DFT results

Within DFT-r2SCAN, Hf2MoIr (space group Fm-3m, No. 225) is found to have a volume of 17 Å³ per atom. Rb2C2O4 (space group P2_1/c, No. 14) was studied in DFT-r2SCAN, where its volume equals 17 Å³ per atom. As measured, it has a volume of 16.82 Å³/atom (diffraction). RaFe2CmO5 (space group P4/mmm) was studied in r2SCAN+U, where its volume equals 14 Å³ per atom. Within DFT-r2SCAN, MgZr4Co2In4 (space group P2/m, No. 10) is found to have a volume of 20 Å³ per atom. Within DFT-r2SCAN, Mg2AuGe (space group P4/mmm, No. 123) is found to have a volume of 18 Å³ per atom. Within r2SCAN+rVV10, Rb3SrHg2Cl9 (space group P-3m1, No. 164) is found to have a volume of 31 Å³ per atom. Within r2SCAN+rVV10, RhBi4Te (space group C2/c, No. 15) is found to have a volume of 29 Å³ per atom. Rb3BiNp2Se6 (space group C2/m, No. 12) was studied in r2SCAN+rVV10, where its volume equals 32 Å³ per atom. CsCl-type ThBi was studied in r2SCAN+rVV10, where its volume equals 30 Å³ per atom. ZrZnSb2 (space group Amm2, No. 38) was studied in DFT-r2SCAN, where its volume equals 22 Å³ per atom. Mg4Ag15Al (space group P4/mmm, No. 123) was studied in DFT-r2SCAN, where its volume equals 17 Å³ per atom. Ca3SnI8 (space group R-3m, No. 166) was studied in r2SCAN+rVV10, where its volume equals 40 Å³ per atom. La2Cu4AlGe3 (space group P-4m2, No. 115) was studied in DFT-r2SCAN, where its volume equals 18 Å³ per atom. Within DFT-r2SCAN, Sc2PtSi2 (space group P4/mbm) is found to have a volume of 17 Å³ per atom. ScZnGa (space group P63/mmc) was studied in DFT-r2SCAN, where its volume equals 17 Å³ per atom. Within DFT-r2SCAN, RbBaGaF6 (space group P-31c, No. 163) is found to have a volume of 17 Å³ per atom. Within r2SCAN+U, Ca2CoTiO6 (space group P21/c) is found to have a volume of 11 Å³ per atom. Within DFT-r2SCAN, La2RuIr3Ga4 (space group P-4m2, No. 115) is found to have a volume of 19 Å³ per atom. Within DFT-r2SCAN, CuMnPtO6 (space group P-31c) is found to have a volume of 10 Å³ per atom. ScMg3Pt4 (space group Pmma, No. 51) was studied in DFT-r2SCAN, where its volume equals 16 Å³ per atom. Within DFT-r2SCAN, NiTi3Te6 (space group R-3) is found to have a volume of 25 Å³ per atom. CsHP2O6 (space group P-1) was studied in DFT-r2SCAN, where its volume equals 16 Å³ per atom. RbKTcF6 (space group P-31c, No. 163) was studied in DFT-r2SCAN, where its volume equals 18 Å³ per atom. Na3Ba3BiAs2 (space group P-62m) was studied in r2SCAN+rVV10, where its volume equals 32 Å³ per atom.